| formula | symmetry | system | theory | remark | intrinsic resistivity at 300 K [micro-ohm cm] | expt. |
|---|---|---|---|---|---|---|
| LaTiCu2Ga | I-4m2 | - | r2SCAN | - | 100.0 | - |
| Ta2RhSi2 | P4/mbm | - | r2SCAN | - | 90.2 | - |
| Ti4CP2N | P-3m1 | - | PBEsol | - | 29.3 | - |
| Ta2HfMoP4 | P3m1 | - | r2SCAN | doubtful | 47.7 | - |
| Sr2IrGe | R3m | - | r2SCAN | - | 29.4 | - |
| Ti2V2Ir | I4/mmm | - | PBEsol | - | 32.3 | - |
| PtPd3 | Cmmm | - | PBEsol | - | 9.2 | - |
| MgRuPtAl | F-43m | - | PBEsol | - | 3.4 | - |
| TiCuZnGa | Pmmm | on the lattice of TiAuZnGa | PBEsol | - | 30.3 | - |
| Zr2Ta2Rh | I4/mmm | - | r2SCAN | - | 40.4 | - |
| PtIr2Cu | P4/mmm | - | r2SCAN | - | 8.8 | - |
| Nb5Mo3 | P4/mmm | - | PBEsol | - | 6.6 | - |
| Zr2GaC MAX phase | - | - | r2SCAN | doubtful | 28.9 | - |
| LaCo2B2 | I4/mmm | under biaxial strain of -3% in the (001) plane | r2SCAN | - | 20.7 | unstrained LaCo2B2 (I4/mmm): resistivity 70 μΩ cm (polycrystal, 300 K, DC four-probe) |
| LaPtP | P63/mmc | - | r2SCAN | - | 41.2 | - |
| Ta3Al2Si4 | C2 | - | r2SCAN | - | 12.4 | - |